Computed values

Hg₃O in P1̄, triclinic, ISPIN = 1 by r2SCAN+rVV10 → ΔE_f -0.18 eV per atom
TaVO₅ in P2₁/c, monoclinic, ISPIN = 1 by DFT-r2SCAN → V/N 13.1 Å³ per atom [experiment: TaVO5 (Pnma): volume = 16.19 Å³/atom (diffraction)]
Cu₂HfBr₆ in R3̄, rhombohedral by r2SCAN+rVV10 → ΔE_f -0.99 eV per atom
LuRu in Pm3̄m, cubic by DFT-PBEsol → intrinsic resistivity at 300 K 8.7 μΩ cm
Sr₃CaSb₂O in Immm, orthorhombic by a symmetry test for piezoelectricity → unsigned longitudinal piezoelectric modulus d in the c direction 0.0 pC/N, max. k_t² 0.0 %, max. longitudinal piezoelectric d coefficient 0.0 pC/N, highest longitudinal piezoelectric stress constant 0.00 C m⁻², peak longitudinal piezo voltage constant g 0 mV m/N, d_h 0.0 pC/N
Ba2Pd in R-3m by isotropic Eliashberg theory in PBEsol → isotropic Eliashberg T_c 0.0 K
YScSe₂ in R3̄m, rhombohedral by a calculation of the electrons' pair interaction (RPA screening on LDA's bands) → Fermi-surface-averaged screened Coulomb interaction μ 0.29
Ca3Sn4Te7 in R-3m by r2SCAN+rVV10 → crystallographic density D_x 5.47 g/cm^3, decomposition energy ΔE_d (compound minus competing phases) 47 meV atom⁻¹, cohesive energy of the solid 3.66 eV per atom
Na₂SrHgSb₂ in Pmc2₁, orthorhombic by r2SCAN+rVV10 → ΔE_f -0.71 eV per atom
Li₂VWO₆ in P1, triclinic by DFT-r2SCAN → largest site-resolved magnetic moment 0.68 Bohr magnetons, net magnetization 0.00 T, E(lowest non-FM order) − E(FM) -10 meV per magnetic atom
TlBiF₄ in C2/m, monoclinic by r2SCAN+rVV10 → V/N 16.0 Å³ per atom
IrGe in Pnma, orthorhombic by DFT-PBEsol → 300 K nanowire resistivity for a square cross section 8 nm on a side 27.1 μΩ cm
KCl₃ in Pnma, orthorhombic by r2SCAN+rVV10 → calculated minimum direct band gap 2.97 eV
NaLiIn₂ in F4̄3m, cubic by DFT-PBE → crystallographic density D_x 4.63 g/cm^3, decomposition energy ΔE_d (compound minus competing phases) 31 meV atom⁻¹, cohesive energy of the solid 2.02 eV per atom, N(E_F) 0.22 per eV per atom
NaHfS₂ in R3̄m, rhombohedral by r2SCAN, from the optical spectrum → free-carrier plasma frequency ω_p 4.21 eV
ZnGeS₂ in Pnma, orthorhombic by DFT-r2SCAN → V/N 21.8 Å³ per atom